DFT results

trigonal Mo2N (No. 162) was studied in DFT-HSE06 (remark: without LO-TO splitting), where its highest phonon wavenumber at q = 0 (without LO–TO splitting) equals 638 cm^-1. tetragonal TiO2 (No. 139) was studied in DFT-r2SCAN (remark: without LO-TO splitting), where its highest phonon wavenumber at q = 0 (without LO–TO splitting) equals 1007 cm^-1. When TiO2 (rutile, P42/mnm) is measured, the highest zone-centre phonon is 826 cm⁻¹ (Raman-active B2g mode). rhombohedral ordered CdS0.2Te0.8 (No. 160) (+1.6% [1-100] uniaxial strain, lateral dimensions fixed) was studied in DFT-PBEsol (remark: without LO-TO splitting), where its highest phonon wavenumber at q = 0 (without LO–TO splitting) equals 262 cm^-1. Within DFT-r2SCAN, hexagonal CdTe (+1% [0001] uniaxial strain) (remark: without LO-TO splitting) is found to have a highest phonon wavenumber at q = 0 (without LO–TO splitting) of 139 cm^-1. Experimentally, unstrained CdTe (F-43m) has a highest zone-centre phonon of 141 cm⁻¹ (Raman scattering). rhombohedral ordered In0.6Al0.4As (No. 160) (under 2 GPa) was studied in DFT-PBEsol (remark: without LO-TO splitting), where its highest phonon wavenumber at q = 0 (without LO–TO splitting) equals 370 cm^-1. Within DFT-r2SCAN, 2H-AlCuO2 (No. 194) (remark: without LO-TO splitting) is found to have a highest phonon wavenumber at q = 0 (without LO–TO splitting) of 864 cm^-1. Measurements on AlCuO2 (delafossite, R-3m) find a highest zone-centre phonon of 767 cm⁻¹ (powder, Raman spectroscopy). monoclinic Al7Pt (No. 10) was studied in EAM (force field) (remark: without LO-TO splitting), where its highest phonon wavenumber at q = 0 (without LO–TO splitting) equals 323 cm^-1. Within DFT-PBEsol, hexagonal Rh3CaSiGe (No. 187) (remark: without LO-TO splitting) is found to have a highest phonon wavenumber at q = 0 (without LO–TO splitting) of 404 cm^-1.